Calculated properties

When Sr3Zn6As2PSb3 [P31m] is calculated with PBE+D3(BJ), the calculated E_gap is 0.0 eV. When TiSn3O8 [R-3] is calculated with HSE03, the calculated E_gap is 3.0 eV. In the lab, ZrO2 (P42/nmc) shows a band gap of 5.8 eV (tetragonal). We ran revPBE on ZrO2 [P42/nmc] and found that its calculated E_gap is 4.1 eV. Experimentally, bulk PbO (tetragonal alpha-PbO, P4/nmm) has a band gap of 1.9 eV (optical measurement). When an atomically thin sheet of α-lead(II) oxide [P4/nmm] (number of layers: 2) is calculated with rev-vdW-DF2, the calculated E_gap is 2.0 eV. Measurements on SbSI (Pnma) find an optical gap of 1.95 eV (paraelectric, 300 K, optical absorption edge). We ran HSE06@PBE on SbSI (antimony sulfoiodide) [Pnma] and found that its calculated E_gap is 2.2 eV. When zinc-blende cobalt mononitride is calculated with vdW-DF-cx, the calculated E_gap is 0.0 eV. When a (100) film of NbAl3 (about 8 Å thick, with Ni for the outermost Al) is calculated with DFT (PBEsol), the calculated E_gap is 0.0 eV. As measured, LiTaO3 (R3c) has a band gap of 4.71 eV (UV absorption edge). When ferroelectric LiTaO3 [R3c] is calculated with HSE06@PBE, the calculated E_gap is 5.7 eV. We ran DFT (PBEsol) on the (010) face of TiTaSiGe [Cm] (t_film = 7.1 Å) and found that its calculated E_gap is 0.0 eV. In experiments on bulk V2O5 (Pmmn), the band gap is 2.24 eV (single crystal). When an atomically thin sheet of orthorhombic vanadium pentoxide [Pmmn] (1-layer slab) is calculated with HSE06 hybrid DFT, the calculated E_gap is 3.6 eV. When the (11-20) surface of InGaAlN3 [P3m1] (4.9 Å film) is calculated with HSE06@PBE, the calculated E_gap is 1.7 eV. When the (110) face of TiCo2Al2 [I4mm] (t_film = 7.9 Å) is calculated with revPBE, the calculated E_gap is 0.0 eV. We ran PBE+rVV10L on InTeI [P21/c] and found that its calculated E_gap is 1.6 eV. When the (11-20) face of In2AlAs3 [P3m1] (t_film = 6.4 Å) is calculated with DFT (PBE), the calculated E_gap is 0.5 eV. Measurements on Mo0.5W0.5Se2 (monolayer, P63/mmc) find an optical gap of 1.57 eV (monolayer, 300 K, photoluminescence). We ran r2SCAN meta-GGA on an atomically thin sheet of WMoSe4 [Pmma] (1-layer slab) and found that its calculated E_gap is 1.7 eV. When the (100) face of TiIrO4 [I-4m2] (t_film = 5.8 Å) is calculated with vdW-DF2, the calculated E_gap is 0.0 eV. As measured, CdIn2Se4 (P-42m) has a band gap of 1.51 eV (α, 300 K, indirect, absorption). When alpha-cadmium indium selenide is calculated with HSE06@PBE, the calculated E_gap is 1.7 eV. When a (110) slab of SiS2 (silicon disulfide) (thickness of about 10 Å, with substitution of the outermost S by Te) is calculated with HSE06@PBE, the calculated E_gap is 2.5 eV. As measured, bulk In2O3 (corundum (α), R-3c) has an optical gap of 3.7 eV. When the (0001) face of corundum-type indium oxide [R-3c] (t_film = 12.1 Å) is calculated with HSE06@PBE, the calculated E_gap is 2.7 eV. In the lab, bulk CdS (sphalerite, F-43m) shows a band gap of 2.42 eV (298 K). When the (110) surface of zinc-blende CdS [F-43m] (18.5 Å film) is calculated with HSE06@PBE, the calculated E_gap is 2.3 eV. Experimentally, TiO2 (Pbcn) has a band gap of 3.18 eV (powder, nanostructure, valence-loss EELS and UV-VIS diffuse reflectance). We ran SCAN on the (001) face of columbite titanium dioxide (t_film = 4.9 Å) and found that its calculated E_gap is 2.9 eV. When the (100) face of Zn2Al5 [C2/m] (t_film = 9.4 Å) is calculated with DFT (PBEsol), the calculated E_gap is 0.0 eV. When Al4P2SbAs [Pm] is calculated with HSE06@PBE, the calculated E_gap is 1.2 eV. Experimentally, bulk YGa2 (C32, P6/mmm) has a band gap of 0 eV (a metal, no gap). We ran DFT (PBEsol) on the (11-20) face of YGa2 [P6/mmm] (t_film = 6.3 Å) and found that its calculated E_gap is 0.0 eV.